With CHGNet 0.3.0+D3(BJ) (machine-learned potential), we obtain for Mo2SeTe3 in P3m1 an atomic volume of 23 Å^3/atom.
With vdW-DF-cx, we obtain for Hf4Zr2C3N3 in Cm a DOS within ~0.4 eV of E_F of 0.234 states/eV per atom.
With PBE+D3(BJ), we obtain for HgS2 in Pa-3 (remark: without LO-TO splitting) a highest-frequency Γ mode without LO–TO splitting of 477 cm⁻¹.
Calculations on CsCl-type AgLi in Pm-3m with DFT (PBE) yield a DOS within ~0.2 eV of E_F of 0.295 states/eV per atom, an avg. Fermi velocity v_F of 10.09 10⁵ m/s, an orientationally averaged unscreened plasma frequency of 7.365 eV and a mean ρ_0 × λ over crystal directions of 10.12 10⁻¹⁶ Ω m².
With DFT (PBEsol), we obtain for CoSi in Fm-3m a formation energy per atom of 0.1 eV per atom. Experiment gives CoSi (FeSi type, P213) a formation enthalpy of -24 kcal/mol.
With PET-MAD-S 1.6 (machine-learned potential), we obtain for Pt8Ge3Si5 in Pm (+3% shear deformation between [010] and [100]) a ΔE vs. the undeformed cell of 0.980 meV/atom and a shear stress τ of 1.181 GPa.
Calculations on MoTaS2Se2 in P-6m2 (+1.5% shear strain between [11-20] and [1-100]) with PBE+D3(BJ) yield a DOS within ~0.2 eV of E_F of 0.450 states/eV per atom, a ΔE vs. the undeformed cell of 0.974 meV/atom and a shear stress τ of 1.068 GPa.
Calculations on Mg2SiO4 in P-3m1 (uniaxially strained by +2% along [0001]) with PBE+D3(BJ) yield a computed minimum direct band gap of 4.610 eV. When unstrained Mg2SiO4 (forsterite, olivine, Pnma) is measured, the band gap is 8.8 eV (approximate).
Calculations on BaTiO3 in Amm2 (+1% biaxial strain in the (100) plane) with rigid-ion Morse (force field) (remark: doubtful) yield an atomic volume of 13 Å^3/atom. Measurements on unstrained BaTiO3 (Amm2) find a volume of 12.87 Å³/atom (diffraction).
With GFN1-xTB (tight binding), we obtain for beta-Si3N4 (under biaxial strain of -1% in the (10-10) plane) an atomic volume of 11 Å^3/atom. In experiments on unstrained Si3N4 (P63/m), the volume is 10.40 Å³/atom (295 K, diffraction).
Calculations on La2In in P63/mmc (+2% biaxial strain in the (0001) plane) with MACE-MPA-0 (machine-learned potential) yield a ΔE vs. the undeformed cell of 6.565 meV/atom and a mean in-plane stress σ_∥ (positive = tensile) of 1.565 GPa.
Calculations on Na2SrCdSb2 in Pmc21 with PET-MAD-S 1.6 (machine-learned potential) yield an atomic volume of 29 Å^3/atom.
Calculations on WP2 in Pa-3 with TPSS (remark: doubtful: it includes the strain energy of another functional's geometry) yield a formation energy per atom of 0.4 eV per atom.
With PET-MAD-S 1.6 (machine-learned potential), we obtain for NaAgCl2 in P4/mmm a bulk modulus B_0 of 39 GPa.
Calculations on InAlN2 in P3m1 with r²SCAN+D4 yield an atomic volume of 13 Å^3/atom.
With PET-OMAD-S (machine-learned potential), we obtain for AgCuIn in R3m an atomic volume of 17 Å^3/atom.